Simulation summary

Task: estimate the MACE-MPA-0 (machine-learned potential) result for rhombohedral Ni<sub>2</sub>Co<sub>2</sub>PtSi<sub>10</sub> [R3m, rhombohedral] (remark: without LO-TO splitting).
Answer: ω<sub>max</sub>(Γ) 361 cm⁻¹

Task: estimate the r2SCAN meta-GGA result for tetragonal PdNi<sub>4</sub>La<sub>2</sub>Si<sub>3</sub> [P-4m2, tetragonal].
Answer: atomic volume 16.4 Å³/atom

Task: estimate the HSE06 hybrid DFT result for triclinic Nb<sub>12</sub>Li<sub>7</sub>N<sub>24</sub> [P-1, triclinic] (at the lattice parameters of Li<sub>7</sub>Nb<sub>12</sub>O<sub>24</sub>).
Answer: N(E) within ~0.4 eV of E<sub>F</sub> 0.158 states/eV per atom

Q: What does DFT-LDA give for tetragonal Ni<sub>3</sub>Co<sub>3</sub>Fe [I4mm, tetragonal]?
A: The atomic volume is 10.1 Å³/atom.

Task: estimate the r2SCAN+rVV10 result for MgSn2Br6 [C2/m].
Answer: directionally averaged hole effective mass (harmonic mean) 1.055 m_0, G<sub>VRH</sub> 8.69 GPa, aggregate Young's modulus Y (VRH) 22.56 GPa and Hill-averaged Poisson ratio 0.298

Task: estimate the DFT (PBEsol) result for cubic NaRb<sub>2</sub>NF<sub>6</sub> [Fm-3m, cubic].
Answer: m<sub>e</sub>* 1.48 m_0

Task: estimate the DD-PBE0 result for C4H10O [P1] (at 1.5 GPa).
Answer: calculated E<sub>gap</sub> 10.09 eV

Q: What does DFT (PBEsol) give for orthorhombic Al<sub>5</sub>Ni<sub>6</sub>Si [Cmmm, orthorhombic]?
A: The theoretical density is 6.169 g/cc, the mean nearest-neighbor separation is 2.424 angstrom, the unit cell dimension a is 4.015 angstrom, the b is 12.06 angstrom, the unit cell dimension c is 5.725 angstrom and the mean Ni-site bond distance (CN = 14) is 2.631 angstrom.

Q: What does DFT (PBEsol) give for MnCo8Pt2Pd [Amm2]?
A: The magnetic moment per atom is 1.48 Bohr magnetons per atom.

Task: estimate the DFT (PBEsol) result for rhombohedral Hg<sub>2</sub>Cd<sub>3</sub>STe<sub>4</sub> [R3m, rhombohedral].
Answer: unit cell dimension a 4.507 angstrom, unit cell dimension c 55.12 angstrom, theoretical density 6.580 g/cc and mean nearest-neighbor separation 2.729 angstrom

Q: What does rev-vdW-DF2 give for Bi2Te3 [P-3m1] (-2% biaxial strain in the (0001) plane)?
A: The atomic volume is 35.0 Å³/atom.
Experiment gives unstrained Bi2Te3 (R-3m) a volume of 33.87 Å³/atom (diffraction).

Q: What does optPBE-vdW give for monoclinic GaIn<sub>5</sub>N<sub>5</sub>As [Cm, monoclinic] (+1% (001) biaxial strain)?
A: The N(E) within ~0.4 eV of E<sub>F</sub> is 0.070 states/eV per atom.

Task: estimate the r2SCAN+rVV10 result for fcc Ar.
Answer: calculated E<sub>gap</sub> 9.55 eV
Measurements on Ar (Fm-3m) find a band gap of 14.2 eV (exciton series limit in absorption and reflection).

Task: estimate the DFT-LDA result for CdCl2-type CoCl<sub>2</sub>.
Answer: magnetic moment per atom 1.00 Bohr magnetons per atom

Task: estimate the DFT (PBEsol) result for rhombohedral W<sub>5</sub>Mo<sub>2</sub> [R-3m, rhombohedral] (remark: without LO-TO splitting).
Answer: ω<sub>max</sub>(Γ) 236 cm⁻¹

Task: estimate the r2SCAN meta-GGA result for hcp Al [P63/mmc] (+1.6% uniaxial strain along [0001], other dimensions held) (remark: doubtful: the k-mesh, or the interpolation on it, may be too coarse).
Answer: mean nearest-neighbor separation 2.821 angstrom, min. Al–1NN distance 2.821 angstrom and longest Al bond length in the first coordination shell 2.861 angstrom